Rb2HgB9Se9 (P-1): theory against experiment

### Volume
| source | value | notes |
|---|---|---|
| expt. | 23.40 Å³/atom | diffraction |
| r2SCAN | 24.51 Å³/atom | calculated |